Within SevenNet-l3i5 (machine-learned potential), La6ZnGeC2 (P4/mmm) is found to have an average volume per atom of 28.0 Å^3/atom.
Measurements on PtO (P42/mmc) find a volume of 12.34 Å³/atom (diffraction). tetragonal PtO was studied in MACE-MPA-0 (machine-learned potential) (remark: doubtful: it relaxed to a cell whose proportions differ from the given one's by over 8%), where its average volume per atom equals 12.8 Å^3/atom.
Within PBEsol, trigonal PtNi3SnSi (P3m1, #156) is found to have an average volume per atom of 13.4 Å^3/atom.
Bi2Os2O7 pyrochlore was studied in PBEsol, where its average volume per atom equals 12.6 Å^3/atom.